DFT results

formula & space group & system & method & remark & result & measured \\
\hline
InSbSe3 & - & neutral Sb-on-In antisite in a sheet, 20-atom cell & LDA & - & mean density of states in a window of roughly ±0.4 eV centred on EF 0.127 states/eV per atom & - \\
Sc3AlN4 & P4/mmm & O_i (q = 0) defect, 32 atoms per supercell, pure elements as reference & PBE & doubtful: it includes the strain energy of another functional's geometry & E_form -0.51 eV & - \\
WMoSe4 & Pmmn & V_W (q = 0) defect, 24 atoms per supercell, pure elements as reference & PET-OMat-S (machine-learned potential) & doubtful: it includes the strain energy of another functional's geometry & E_form 4.26 eV & - \\
ZrTiSi4 & C2/m & - & PBE & - & mean density of states in a window of roughly ±0.4 eV centred on EF 0.271 states/eV per atom & - \\
CsGaS2-mC16 & - & - & PET-OMat-S+D3(BJ) (machine-learned potential) & - & enthalpy of formation -1.16 eV atom⁻¹ & - \\
CsGeCl3 & P21/m & - & PBEsol & - & harmonic mean of the directional hole effective masses 2.388 m₀ & - \\
LaCu2Ge2 & I4/mmm & - & PBEsol & - & lattice constant a 4.183 Å; unit-cell edge length c 10.11 Å; density 7.725 g/cc; average distance from each atom to its closest neighbor 2.598 Å; shortest interatomic distance 2.443 Å & a = 4.265, c = 10.17 Å (CeAl2Ga2 type) \\
InGaSbAs & R3m & Pb substituting for In, 1 in 7 & r2SCAN & doubtful & mean density of states in a window of roughly ±0.4 eV centred on EF 0.174 states/eV per atom & - \\
TiSi (titanium monosilicide) & Cmmm & - & r2SCAN & - & mean density of states in a window of roughly ±0.2 eV centred on EF 0.540 states/eV per atom; average electron speed at the Fermi level 4.818 10⁵ m/s & - \\
MgSc3Ag4 & Im-3m & - & PBE & - & atomic volume 20.0 A^3/atom & - \\
TaW3Si8 & Cmmm & - & LDA & doubtful: it includes the strain energy of another functional's geometry & enthalpy of formation -0.45 eV atom⁻¹ & - \\
CdZnSe2 & P-4m2 & - & HSE06 & - & calculated band gap 1.73 eV & CdZnSe2 (alloy, F-43m): band gap = 2.1 eV (experimental value quoted from Adachi's 2009 compilation) \\
Ti3CN2(001) & Immm & 4.5 Å thick layer & WC & - & WF 2.87 eV & - \\
MnB2 (manganese diboride) & P6/mmm & C_i (q = 0) defect, supercell size: 24 atoms, chemical potential limit: B-rich & r2SCAN & not the ground state; doubtful: it includes the strain energy of another functional's geometry & E_form 5.80 eV & - \\
epsilon-bismuth sesquioxide(001) & - & 11.2 Å thick layer & PET-MAD-S 1.6 (machine-learned potential) & - & surface energy σ 1.01 J m-2 & - \\
InAlSbAs & P3m1 & Zn_In defect (next to 3 As and 1 Sb), sublattice concentration 1/9 & LDA & doubtful & substitution energy -0.01 eV & - \\
In3Ga2AlSb6 & P3m1 & Sn_In defect (site 3 of 3), sublattice concentration 1/9 & PBEsol & - & calculated energy separation between the highest filled and lowest empty states 0.000 eV & - \\
TaTiSi2(010) & Pmc21 & 10.0 Å thick layer & PBE & - & WF 4.25 eV & - \\
C-type lanthanum sesquioxide & - & O_i (q = 0) defect, supercell size: 40 atoms, chemical potential limit: La-rich & r2SCAN & - & E_form 6.43 eV & - \\
Li2InGaO4 & P-3m1 & - & PBE & - & enthalpy of formation -1.66 eV atom⁻¹ & - \\
NiSi (nickel monosilicide) & - & thin (100)-oriented layer, around 8 Å in thickness & PBE & - & WF 4.92 eV & - \\
CdHg2Zn2Te5 & Imm2 & - & PW91 & doubtful: it includes the strain energy of another functional's geometry & mixing energy relative to Cd3Zn2Te5 and Hg3Zn2Te5 in the Imm2 structure 0.829 meV per atom & - \\
TaNbO3 & Cm & V_O (q = 0) defect (next to 1 Nb and 2 Ta), 30 atoms per supercell, pure elements as reference & PBEsol & - & E_form 5.80 eV & - \\
PbSe (lead monoselenide) & - & ultrathin sheet & r2SCAN & - & E_vac − E_CBM 3.06 eV & - \\
M'-YTaO4 & P2/c & - & PBE & - & atomic volume 12.6 A^3/atom & volume = 12.21 Å³/atom (diffraction) \\
TiVO4 & Cmmm & - & PBE & - & mean density of states in a window of roughly ±0.2 eV centred on EF 0.460 states/eV per atom; spin polarization near the Fermi level 99.82 %; largest single-site spin moment (m_max) 1.061 μ_B & - \\
Ta5NbN6(10-10) & P-62m & 9.0 Å thick layer & PBEsol & - & WF 4.70 eV & - \\
Ta2Ga3 & P4/m & - & PBE & - & lattice constant a 6.416 Å; unit-cell edge length c 4.025 Å; density 11.45 g/cc; average distance from each atom to its closest neighbor 2.676 Å; shortest interatomic distance 2.648 Å & - \\
Zr5CN4 & I4/mmm & - & PBE & without LO-TO splitting & top zone-centre optical mode 541 cm-1 & - \\
TaW & Cmmm & Mo substituting for W, 25% Mo & PBE & - & mean density of states in a window of roughly ±0.4 eV centred on EF 0.733 states/eV per atom & - \\
HfTiN2(10-10) & P-3m1 & 10.5 Å thick layer & PBEsol & - & mean density of states in a window of roughly ±0.2 eV centred on EF 0.427 states/eV per atom & - \\
SiGe & Imm2 & Li_i (q = 0) defect, +1.2% biaxial strain in the (110) plane, 32-atom supercell & PBEsol & - & calculated largest Eg near the Fermi energy 0.393 eV; calculated energy separation between the highest filled and lowest empty states 0.000 eV & Si0.5Ge0.5 (alloy, amorphous): optical gap = 1.43 eV (film, hydrogenated a-Si,Ge:H, about 50 at.% Ge, magnetron sputtered, Tauc plot) \\